SmAuIn (P-62m): calculated and measured properties

Volume
- calculated, r2SCAN: 23.63 Å³/atom
- lab: 23.16 Å³/atom (diffraction)